BaSrCuO3 [Imm2], +1% biaxial strain in the (001) plane by SevenNet-0+D3(BJ) (machine-learned potential) => V/N 16 Å^3/atom
InAlS3 [P63/mmc], -1% uniaxial strain along [11-20] by GGA-PBEsol => E$_{strained}$ − E$_{unstrained}$ 0.422 meV/atom, tension-positive uniaxial stress -0.647 GPa
Mo2 N4 Ta1 W1 [P3m1, trigonal], uniaxial [0001] strain of -1.5% by GGA-PBEsol => lattice parameter a 2.857 Å, cell parameter along the c axis 11.28 Å, density 12.76 g/cm³, average nearest-neighbor distance ⟨d$_{NN}$⟩ 2.145 Å, minimum first-shell distance around N 2.121 Å, largest N–ligand distance in the first coordination shell 2.242 Å
Li1 Na1 O4 W2 [C2/m, monoclinic], uniaxial [010] strain of +3% by GGA-PBEsol => DOS near E$_{F}$ (about ±0.2 eV) 0.149 states/eV per atom, tension-positive uniaxial stress 10.07 GPa
Ca2SiCO6 [R32], +2.4% biaxial strain in the (0001) plane by GGA-PBEsol => computed direct gap E$_{g}$,dir 3.700 eV
silicon carbide [P6$_{3}$/mmc, hexagonal] by r²SCAN+D3(BJ) => electron effective mass 0.39 m_0 [lab value: SiC (α, wurtzite, P63mc): electron mass = 0.6 m_e]
HfSnSe4, sheet by r2SCAN meta-GGA => workfunction 6.0 eV
CsRbZrF6 [P-3m1], P-3m1 order with 100% unlike pairs by AM05 (remark: doubtful) => electron effective mass 4.57 m_0
Ge1 Si9 [I$\bar{4}$m2, tetragonal], uniaxial [100] strain of -0.8% by GFN1-xTB (tight binding) => V/N 22 Å^3/atom
cesium manganese chloride [R$\bar{3}$m, rhombohedral] by GGA-PBEsol (remark: not the ground state) => V/N 27 Å^3/atom [lab value: volume = 27.94 Å³/atom (diffraction)]
GeSi2N4 [Pm], -1% biaxial strain in the (100) plane by GGA-PBEsol => lattice parameter a 7.792 Å, length of lattice vector b 2.948 Å, cell parameter along the c axis 7.716 Å, density 3.966 g/cm³, average nearest-neighbor distance ⟨d$_{NN}$⟩ 1.749 Å, minimum first-shell distance around Si 1.727 Å
Ag1 Fe1 [Cmmm, orthorhombic] by GGA-PBEsol => magnetic moment 1.4 Bohr magnetons per atom